Computed values

| compound | symmetry | method | remark | result | measured |
|---|---|---|---|---|---|
| Mg2Fe3SbO9 | P6_3/mcm, #193 | r²SCAN+U | - | magnetisation with spins free to turn 0.00 T; net moment per magnetic atom with spins free to turn 0.00 μB | - |
| Ta2Ir5Si | Cmc2_1, #36 | r²SCAN | - | density 18.84 g/cm³; energy above competing phases 188 meV/atom; cohesive energy 7.62 eV/atom; states at Fermi level 0.65 per eV per atom | - |
| KHf2V3O12 | R-3c, #167 | G0W0@r²SCAN, before the exciton | - | computed band gap by G0W0, before the exciton 5.19 eV | - |
| Co7H | R-3m | PBEsol+DMFT at 600 K with a fixed double counting, paramagnetic | - | paramagnet's gap by DMFT 0.0 eV; mass enhancement by DMFT 2.10; electronic heat capacity coefficient γ by DMFT, per formula unit 91.3 mJ/(mol K²); largest instantaneous local moment along one axis by DMFT 1.63 μB; paramagnet's largest lasting local moment along one axis by DMFT 0.80 μB | - |
| Zn4BeO5 | Pna2_1, #33 | r²SCAN | - | volume 10.6 Å³/atom | - |
| ScInN | P4/nmm, #129 | r²SCAN | - | volume 16.9 Å³/atom | - |
| AgGa6As9 | F-43m, #216 | r²SCAN+rVV10 | - | density 5.37 g/cm³; energy above competing phases 133 meV/atom; cohesive energy 3.25 eV/atom; states at Fermi level 0.30 per eV per atom | - |
| LuCuO3 | Pnma, #62 | r²SCAN+U, quasi-harmonic to first order | - | mean linear thermal expansion at 300 K by r2SCAN+U 8.8 10⁻⁶/K; mean linear thermal expansion from 300 to 1000 K by r2SCAN+U 10.0 10⁻⁶/K; mean Grüneisen parameter at 300 K by r2SCAN+U 1.26; thermal pressure coefficient at 300 K by r2SCAN+U 3.72 MPa/K; thermal expansion along a at 300 K by r2SCAN+U 3.4 10⁻⁶/K; thermal expansion along b at 300 K by r2SCAN+U 12.2 10⁻⁶/K | - |
| Mn2Fe4O9 | C2/c | r²SCAN+U | - | formation energy -1.79 eV/atom | - |
| ordered In0.5Al0.5As | Pna2_1, #33 | HSE | - | computed band gap 1.60 eV | - |
| Cs12GaGe4NbS18 | Cm | HSE | - | computed band gap 2.80 eV | - |
| ZnRh2O5 | P-1, #2 | r²SCAN | - | formation energy -1.01 eV/atom | - |
| Cr4B | P63mc | r²SCAN | - | formation energy 0.16 eV/atom | - |
| CdFeO3 | Pnma, #62 | r²SCAN | the magnetic order is undecided | largest atomic moment 3.19 μB; magnetisation 0.00 T; size of the spin polarisation at Fermi level 0.00 %; lead of parallel spins over the best other order -1 meV per magnetic atom | - |
| MgAuInSe2 | P-3m1, #164 | r²SCAN+rVV10 | - | formation energy -0.81 eV/atom | - |
| YAg3PdO4 | Pnma, #62 | r²SCAN | - | net magnetic moment 0.00 μB/atom | - |
| Ho2Fe2Ge2N | C2/m, #12 | r²SCAN | 4f moments left out | largest atomic moment 2.58 μB; magnetisation 0.00 T; size of the spin polarisation at Fermi level 0.00 %; lead of parallel spins over the best other order -11 meV per magnetic atom | - |
| Fe4CoPd3Al8 | I4/mmm, #139 | r²SCAN+rVV10 | - | shear modulus 87 GPa; Young's modulus 219 GPa | - |
| BiICl2(021) | Cmcm, #63 | r²SCAN+rVV10 | - | surface energy 0.24 J/m2 | - |
| AuIrO4 | P-1, #2 | r²SCAN | - | largest atomic moment 0.62 μB; magnetisation 0.00 T; lead of parallel spins over the best other order -26 meV per magnetic atom | - |
| Ta2RuAu | P4/mmm | r²SCAN | - | volume 16.8 Å³/atom | - |
| güggenite (Cu2MgO3) | - | r²SCAN | - | volume 10.0 Å³/atom | volume = 9.94 Å³/atom (diffraction) |
| Al2O2(CO3) | P-1, #2 | r²SCAN+rVV10 | - | formation energy -2.59 eV/atom | - |
| LaYCo2C2 | P-4m2, #115 | r²SCAN | - | density 6.24 g/cm³; cohesive energy 5.74 eV/atom; states at Fermi level 0.456 per eV per atom | - |